Task: estimate the DFT-HSE06 result for intermetallic La4Pd3Rh (P-1).
Answer: calculated band gap 0.00 eV

Task: estimate the DFT-HSE06 result for Ni3Ga (I4/mmm) (-1.5% uniaxial strain along [110]).
Answer: calculated band gap 0.00 eV
Experimentally, unstrained Ni3Ga (Cu3Au type, Pm-3m) has a band gap of 0 eV (a metal, no gap).

Q: What does DFT-HSE06 give for Cu2GeO3 (Cm) (remark: doubtful)?
A: The calculated band gap is 0.47 eV.

Task: estimate the HSE06+D3 result for C3H3BrO2 (Cmc2_1) (P = 3 GPa).
Answer: calculated band gap 3.95 eV

Q: What does LAK give for Ge2SnTe4 (C2/m) (under biaxial strain of -2.4% in the (001) plane)?
A: The calculated band gap is 0.00 eV.

Task: estimate the HISS result for TaPt2Se3Te3 (Cm) (P = 8 GPa).
Answer: calculated band gap 0.00 eV

Q: What does DFT-PBEsol give for intermetallic Ta2Pd4Au3 (C2/m)?
A: The calculated band gap is 0.00 eV.

Q: What does rSCAN give for YLuAl2O6 (yttrium lutetium aluminum oxide) (P4/mmm) (same cell size and shape as LaLuAl2O6)?
A: The calculated band gap is 3.41 eV.

Task: estimate the DFT-r2SCAN result for Sr2Os4GeP3 (Amm2) (same cell size and shape as Sr2Fe4GeP3).
Answer: calculated band gap 0.00 eV

Task: estimate the r2SCANh result for Au2N4TeSe (P-1) (P-1 order with 67% unlike pairs).
Answer: calculated band gap 1.68 eV

Q: What does HSE06+D3(BJ) give for GeSeTe (Immm) (P = 1.5 GPa)?
A: The calculated band gap is 0.00 eV.

Task: estimate the M06-SX result for 2H-BaNiO3.
Answer: calculated band gap 3.77 eV

Task: estimate the DD-r2SCANH result for moganite (SiO2) (C2/c) (+3% uniaxial strain along [100], other dimensions held).
Answer: calculated band gap 10.27 eV
Experimentally, unstrained SiO2 (quartz, P3121) has a band gap of 9.0 eV (approximate).

Q: What does PBEsol+D3(BJ) give for BaGe7P12 (R-3)?
A: The calculated band gap is 0.99 eV.
In the lab, BaGe7P12 (R-3) shows a band gap of 1.6 eV (powder, diffuse reflectance).

Q: What does DFT-HSE06 give for Cs2HAuBr6 (I4/mmm)?
A: The calculated band gap is 2.32 eV.

Q: What does DFT-HSE06 give for hemusite (Cu6SnMoS8) (P = 2 GPa)?
A: The calculated band gap is 1.73 eV.

Q: What does AM05 give for CaCoGe (Pnma) (at 6 GPa)?
A: The calculated band gap is 0.00 eV.

Task: estimate the DFT-HSE06 result for Na3AuTe2 (sodium gold telluride) (I4_132) (uniaxial [111] strain of +3.6%, laterally clamped).
Answer: calculated band gap 2.85 eV

Q: What does SCAN give for CaCrF6 (Fm-3m) (on the lattice of CaTiF6)?
A: The calculated band gap is 0.00 eV.

Task: estimate the HSE12 result for PdTeO3 (P2_1/m) (under biaxial strain of +1% in the (001) plane).
Answer: calculated band gap 2.66 eV

Task: estimate the r2SCAN+D3(BJ)-ATM result for C6H2Br2N2O (P212121) (at 2 GPa).
Answer: calculated band gap 1.90 eV

Task: estimate the TM result for VSn2S4Se2 (P-3m1).
Answer: calculated band gap 0.00 eV

Task: estimate the DFT-HSE06 result for Ti3Rh6Fe2Ir (C2/m) (remark: doubtful: the cell isn't fully relaxed).
Answer: calculated band gap 0.00 eV

Task: estimate the GW (G₀W₀@r2SCAN) result for La2CdPtO6 (lanthanum cadmium platinum oxide) (R-3) (+1.2% [1-100] uniaxial strain).
Answer: calculated band gap 3.41 eV